Simulation summary

Q: What does DSH give for La2SH4 (R-3m)?
A: The theoretical VBM–CBM gap is 3.3 eV.

Task: estimate the HSE06 result for NiSn (P6_3/mmc, No. 194) (constrained to the IrSn lattice).
Answer: theoretical VBM–CBM gap 0.0 eV

Task: estimate the BEEF-vdW result for La2Ag2Al (Immm, No. 71) (constrained to the Ca2Ag2Al lattice).
Answer: theoretical VBM–CBM gap 0.0 eV

Task: estimate the GGA-PBEsol result for Ga3Al4Sb7 (I-4m2).
Answer: theoretical VBM–CBM gap 0.6 eV

Q: What does GGA-PBEsol give for BaCaSr2Au8 (C2/m, No. 12)?
A: The theoretical VBM–CBM gap is 0.0 eV.

Task: estimate the HSE06 result for CaY2SbN (P4/mmm, No. 123).
Answer: theoretical VBM–CBM gap 0.0 eV

Q: What does B3PW91 give for SrInSnH (P3m1, No. 156)?
A: The theoretical VBM–CBM gap is 1.2 eV.

Task: estimate the GGA-PBEsol result for AlPS2Se2 (P1, No. 1).
Answer: theoretical VBM–CBM gap 1.5 eV

Q: What does HSE06 give for Ca2ScSe3 (Immm, No. 71) (constrained to the Ca2LaSe3 lattice)?
A: The theoretical VBM–CBM gap is 0.0 eV.

In the lab, unstrained KSbS2 (C2/c) shows a band gap of 1.67 eV (polycrystal, 300 K, database entry flagged as not calculated).
Task: estimate the r2SCAN+D4 result for KSbS2 (C2/c, No. 15) (+1.5% strain applied along the [010] axis).
Answer: theoretical VBM–CBM gap 1.8 eV

Q: What does OFR2 give for W3MoS3Se5 (P3m1, No. 156) (biaxially strained by -1% in the (0001) plane)?
A: The theoretical VBM–CBM gap is 0.8 eV.

Task: estimate the B3PW91 result for CsAlTe2 (C2, No. 5).
Answer: theoretical VBM–CBM gap 3.4 eV

Task: estimate the LDA result for Au3SiF7 (Cm, No. 8).
Answer: theoretical VBM–CBM gap 0.6 eV

Q: What does HSE06 give for K2SrSiO4 (I-42m)?
A: The theoretical VBM–CBM gap is 4.7 eV.

Q: What does r²SCAN give for Li2CaThTe4 (P2/m)?
A: The theoretical VBM–CBM gap is 1.4 eV.

Task: estimate the DSH result for BaSrNBr (R3m).
Answer: theoretical VBM–CBM gap 3.3 eV

Q: What does HSE06 give for In3Al2GaSb6 (P31m, No. 157)?
A: The theoretical VBM–CBM gap is 0.8 eV.

Task: estimate the r²SCAN result for RbRaF6 (Pm-3) (+2% uniaxial strain along [001], other dimensions held).
Answer: theoretical VBM–CBM gap 0.0 eV

Task: estimate the HSE06 result for Mg2ZnN2 (I4/mmm, No. 139) (+2% strain applied along the [100] axis).
Answer: theoretical VBM–CBM gap 1.2 eV

Task: estimate the revTPSS result for Cs2KInBr3Cl (Pm).
Answer: theoretical VBM–CBM gap 3.2 eV

Q: What does LAK give for GaAlNAs (P-4m2)?
A: The theoretical VBM–CBM gap is 0.0 eV.

Task: estimate the rVV10 result for LaBr2I (R-3m).
Answer: theoretical VBM–CBM gap 1.9 eV

Q: What does PBEsol+DMFT give for LiRuAs (P-62m, No. 189)?
A: The theoretical VBM–CBM gap is 0.0 eV.

Q: What does DD-r2SCANH give for Ca3Tl3SeS2Cl3 (Cm, No. 8)?
A: The theoretical VBM–CBM gap is 4.0 eV.

Task: estimate the MS0 result for BeHg3Te4 (I-42m).
Answer: theoretical VBM–CBM gap 0.2 eV

Q: What does HSE06 give for YScF6 (Fm-3m, No. 225)?
A: The theoretical VBM–CBM gap is 9.3 eV.

Q: What does HSE06 give for WMoRuNi (Pmmm, No. 47)?
A: The theoretical VBM–CBM gap is 0.0 eV.

Q: What does HISS give for Zr3Rh2NiGa3 (P-62m, No. 189)?
A: The theoretical VBM–CBM gap is 0.0 eV.

Q: What does r2SCAN+D4 give for InAl3Sb2As2 (Cm) (+0.8% biaxial strain in the (010) plane)?
A: The theoretical VBM–CBM gap is 0.3 eV.

Task: estimate the HSE12 result for TaNbCN (Pmm2, No. 25) (constrained to the TaWCN lattice).
Answer: theoretical VBM–CBM gap 0.0 eV

Q: What does HSE06 give for PtAlO2 (R-3m, No. 166)?
A: The theoretical VBM–CBM gap is 0.0 eV.

Q: What does HSE06 give for YCo2P2 (I4/mmm, No. 139) (biaxially strained by -1.6% in the (100) plane)?
A: The theoretical VBM–CBM gap is 0.0 eV.